{"formula": "NbMoO5", "sg": "P4/nmm, no. 129", "xc": "MACE-MPA-0 (machine-learned potential)", "mean atomic volume [A^3/atom]": 15.1}
{"formula": "Ba2MnS3", "sg": "Pnma", "expt.": "volume = 27.66 Å³/atom (293 K, diffraction)", "xc": "r2SCAN+rVV10", "remark": "not the ground state", "mean atomic volume [A^3/atom]": 27.1}
{"formula": "Ti5Co4Al", "sg": "P4/mmm, no. 123", "xc": "PBEsol", "mean atomic volume [A^3/atom]": 13.3}
{"formula": "AuCuIn2Sn4", "sg": "P3m1", "xc": "PET-MAD-S 1.6 (machine-learned potential)", "mean atomic volume [A^3/atom]": 24.6}
{"formula": "Fe3Cu2Co2", "sg": "C2/m", "xc": "PBEsol", "mean atomic volume [A^3/atom]": 11.0}
{"formula": "InAlS2", "sg": "I-42d, no. 122", "xc": "HSE06", "mean atomic volume [A^3/atom]": 25.0}
{"formula": "Ga6AlP6Sb", "sg": "R3m, no. 160", "xc": "r2SCAN", "mean atomic volume [A^3/atom]": 21.4}
{"formula": "C15 NbCo2", "sg": "Fd-3m", "expt.": "volume = 12.95 Å³/atom (diffraction)", "xc": "PBEsol", "mean atomic volume [A^3/atom]": 12.3}
{"formula": "GdAgS2", "sg": "I41md", "expt.": "GdAgS2 (P21): volume = 22.65 Å³/atom (diffraction)", "xc": "PBEsol", "mean atomic volume [A^3/atom]": 21.5}
{"formula": "InIrLi2", "sg": "I4/mmm, no. 139", "expt.": "InIrLi2 (Fm-3m): volume = 17.01 Å³/atom (diffraction)", "xc": "r2SCAN", "mean atomic volume [A^3/atom]": 15.1}
{"formula": "Nb16AgAu", "sg": "C2/m, no. 12", "xc": "PET-MAD-S 1.6 (machine-learned potential)", "mean atomic volume [A^3/atom]": 18.1}
{"formula": "GaAlB6N8", "sg": "Pmm2, no. 25", "case": "pressurized to 1 GPa", "xc": "GFN1-xTB (tight binding)", "mean atomic volume [A^3/atom]": 10.7}
{"formula": "Cd2Hg2SeTe3", "sg": "Fmm2, no. 42", "xc": "Stillinger-Weber (force field)", "mean atomic volume [A^3/atom]": 32.3}
{"formula": "RhPd", "sg": "I41/amd, no. 141", "case": "+1% strain applied along the [001] axis", "xc": "r2SCAN", "mean atomic volume [A^3/atom]": 14.4}
{"formula": "C40 titanium disilicide", "case": "+1% strain applied along the [1-100] axis", "expt.": "unstrained TiSi2 (Fddd): volume = 14.14 Å³/atom (diffraction)", "xc": "HSEsol", "mean atomic volume [A^3/atom]": 13.7}
{"formula": "Au2CuSn4", "sg": "C2/m, no. 12", "case": "pressurized to 1.5 GPa", "xc": "PET-OMAD-S (machine-learned potential)", "mean atomic volume [A^3/atom]": 21.6}
{"formula": "Cs4RbAuO2Se", "sg": "P4/mmm, no. 123", "xc": "SevenNet-0 (machine-learned potential)", "mean atomic volume [A^3/atom]": 38.0}
{"formula": "Co4CuIn", "sg": "F-43m", "xc": "LDA", "remark": "doubtful", "mean atomic volume [A^3/atom]": 11.8}
{"formula": "Sc2Se2Te", "sg": "Immm, no. 71", "xc": "PET-OMat-S (machine-learned potential)", "mean atomic volume [A^3/atom]": 27.2}
{"formula": "p-chloranil (C6Cl4O2)", "case": "pressurized to 1.5 GPa", "expt.": "C6Cl4O2 (P21/c) at ambient pressure: volume = 16.71 Å³/atom (123 K, diffraction)", "xc": "r2SCAN+D3(BJ)", "mean atomic volume [A^3/atom]": 15.2}
{"formula": "manganese tetraboride (MnB4)", "sg": "Pnnm, no. 58", "expt.": "MnB4 (C2/m): volume = 7.33 Å³/atom (diffraction)", "xc": "r2SCAN", "mean atomic volume [A^3/atom]": 7.2}
{"formula": "SmBi2O4Cl", "sg": "P4/mmm, no. 123", "expt.": "volume = 16.90 Å³/atom (diffraction)", "xc": "PBEsol", "mean atomic volume [A^3/atom]": 16.7}
{"formula": "Al7P6Sb", "sg": "R3m, no. 160", "xc": "PBEsol", "mean atomic volume [A^3/atom]": 21.6}
{"formula": "TiPt2Al", "sg": "P4/mmm", "xc": "r2SCAN", "mean atomic volume [A^3/atom]": 14.8}
{"formula": "Ca4Sn2S3O5", "sg": "Pm, no. 6", "case": "-0.5% biaxial strain parallel to (001)", "xc": "r2SCAN", "mean atomic volume [A^3/atom]": 17.4}
{"formula": "Pu2InSi", "sg": "P4/mmm, no. 123", "xc": "PET-OMat-S (machine-learned potential)", "remark": "not the ground state", "mean atomic volume [A^3/atom]": 22.9}
{"formula": "tin(II) iodide (SnI2)", "sg": "Pnma, no. 62", "xc": "rev-vdW-DF2", "mean atomic volume [A^3/atom]": 38.9}
{"formula": "V3Mo2Cr4", "sg": "P-3m1", "case": "at 5 GPa", "xc": "r2SCAN", "mean atomic volume [A^3/atom]": 12.6}
{"formula": "Ni2In", "sg": "Pnma, no. 62", "case": "+0.5% strain applied along the [001] axis", "expt.": "unstrained Ni2In (P63/mmc): volume = 12.97 Å³/atom (diffraction)", "xc": "PET-MAD-S 1.6 (machine-learned potential)", "mean atomic volume [A^3/atom]": 13.5}
{"formula": "C6H6N2O5", "sg": "P21/c, no. 14", "case": "pressurized to 4 GPa", "expt.": "C6H6N2O5 (P21/c) at ambient pressure: volume = 10.14 Å³/atom (150 K, diffraction)", "xc": "r2SCAN+rVV10", "mean atomic volume [A^3/atom]": 8.3}
{"formula": "CdZn4O5", "sg": "I4/mmm, no. 139", "xc": "r2SCAN", "mean atomic volume [A^3/atom]": 10.6}
{"formula": "Sn4Ge3Si3", "sg": "Imm2, no. 44", "case": "-1.5% biaxial strain parallel to (001)", "xc": "GFN1-xTB (tight binding)", "mean atomic volume [A^3/atom]": 26.4}